Calculated properties

## yttrium orthoniobate (YNbO4) in P-4m2, #115, under an applied pressure of 5 GPa
SevenNet-0 (machine-learned potential) results
volume per atom: 11.3 Å^3/atom
experimental value: YNbO4 (C2/c) at ambient pressure: volume = 12.22 Å³/atom (diffraction)